Simulation summary

Calculations on MoSnHfO₆ (#102) with DFT (r2SCAN) yield a cell volume per atom of 12 Å³ per atom.
With DFT (r2SCAN), we obtain for Zn₅Pd (#59) a cell volume per atom of 14 Å³ per atom.
With DFT (r2SCAN), we obtain for ScNiB4 (Pbam) a cell volume per atom of 9 Å³ per atom. Experimentally, ScNiB4 (Pbam) has a volume of 8.84 Å³/atom (diffraction).
With DFT (r2SCAN), we obtain for Rh₆SrGe₃Si (#187) a cell volume per atom of 15 Å³ per atom.